First-principles data

| Compound | Space group | Case | Method | Remark | Result | measured |
|---|---|---|---|---|---|---|
| Pt2B | P63/mmc | +2.25% biaxial strain in the (0001) plane | DFT-PBEsol | - | volume 12.9 Å³/atom | - |
| HfTi2VN4 | P3m1 | - | DFT-PBEsol | - | bulk modulus 295 GPa | - |
| MgB2C2 | Pnnm | - | DFT-PBEsol | - | theoretical band gap 1.19 eV | - |
| BaSrTiSe4 | P21/m | - | PBE0+SOC | - | volume 30.6 Å³/atom | - |
| Ru2AlSi2 | P-3m1 | on the lattice of Co2AlSi2 | r2SCAN+rVV10 | - | density of states within about 0.2 eV of the Fermi level 0.435 states/eV per atom | - |
| FeGe | Pm-3m | - | PBEsol+DMFT | - | largest lasting moment of a d shell in the paramagnet 0.203 μB; largest instantaneous moment of a d shell 1.676 μB; mass enhancement of the quasiparticles 1.364 | - |
| ZrTi3Fe2Al6 | R3m | - | EAM (force field) | doubtful: it relaxed to a cell whose proportions differ from the given one's by over 8% | bulk modulus 107 GPa | - |
| hafnium germanate (HfGeO4) | Cmmm | - | DFT (LDA) | - | volume 10.7 Å³/atom | HfGeO4 (I41/a): volume 10.34 Å³/atom (diffraction) |
| In3AlP3Sb | R3m | - | DFT-PBEsol | - | lowest optical phonon at the zone centre (negative if imaginary) 31.61 cm⁻¹ | - |
| MgTaIrZn | F-43m | - | SevenNet-0 (machine-learned potential) | - | bulk modulus 163 GPa | - |
| CaCdC2N4 | R-3m | 1 + 1 superlattice | DFT-PBEsol | - | mean electronic relative permittivity 3.944; lattice thermal conductivity along the c axis at 300 K 4.642 W/(m K); long-wavelength refractive index (mean over directions) 1.986; birefringence (extraordinary less ordinary index) 0.598 | - |
| Mg3ZnGe4As8 | P1 | - | PET-OMat-S (machine-learned potential) | - | volume 25.1 Å³/atom | - |